Computed values

PET-OMat-S (machine-learned potential) run on tetragonal TiMoC (#119), -0.5% biaxial strain parallel to (001) finished: E(ε) − E(0) = 0.916 meV atom⁻¹, half-trace of the in-plane stress tensor (compression negative) = -2.220 GPa
LDA run on Pt2CuAl (P4/mmm) finished: electronic density of states near the Fermi level (within about 0.2 eV) = 0.179 states/eV per atom, ⟨vF⟩ = 6.018 10⁵ m/s
SCAN run on hexagonal Mg7Ti (#187) finished: electronic density of states near the Fermi level (within about 0.2 eV) = 0.520 states/eV per atom, spin polarisation near the Fermi level = 23.97 %, largest on-site spin moment = 1.430 μ_B
rVV10 run on SnMoSe4 (P-6m2) finished: volume = 23.9 Å³ per atom
GGA-PBEsol run on layered LiCoO2, (11-20) in-plane biaxial strain of -1.5%, no out-of-plane cell relaxation (remark: without LO-TO splitting) finished: top zone-centre optical mode = 604 1/cm; vs measured: unstrained LiCoO2 (rhombohedral layered, R-3m): highest zone-centre phonon = 595 cm⁻¹ (Raman spectroscopy)
PBE+D3(BJ) run on HgAl2SiO6 (P-3m1) finished: volume = 11.1 Å³ per atom
GGA-PBE run on cubic NbP (#216) finished: volume = 21.7 Å³ per atom
EAM (force field) run on face-centered cubic Ag, uniaxial strain ε = +1.5% along [110] finished: E(ε) − E(0) = 1.107 meV atom⁻¹, uniaxial stress (tension positive) = 1.328 GPa
GGA-PBE run on In2NAs (R3m), -3% biaxial strain in the (0001) plane finished: lowest optical phonon frequency at Γ (imaginary shown as negative) = 51.59 1/cm
LDA run on trigonal CoNi2Si6 (#164), +0.5% biaxial strain parallel to (0001) finished: calculated energy band gap = 0.00 eV
PBE0@PBE run on trigonal WMoS2Te2 (#156), -1.5% biaxial strain parallel to (0001) finished: calculated smallest valence-to-conduction band gap at the same k-point = 2.526 eV
GGA-PBEsol run on tetragonal CsKPb2I6 (#123) finished: lowest optical phonon frequency at Γ (imaginary shown as negative) = -47.82 1/cm